First-principles data

crystal & symmetry & system & experiment & theory & volume [Å³ per atom] \\
\hline
Ag3LiS2 & Ibam & ε_[100] = -1.5%, uniaxial & - & vdW-DF & 23.6 \\
BC2N & P222_1 & at 4 gigapascals & - & PET-MAD-S 1.6+D3(BJ) (machine-learned potential) & 5.7 \\
ZnSiN2 & P3m1 & +1.2% biaxial strain in the (0001) plane & - & PET-OMAD-S (machine-learned potential) & 10.7 \\
MoSi2-type Hf2Cu & I4/mmm & - & volume 18.64 Å³/atom (diffraction) & DFT-PBEsol & 18.0 \\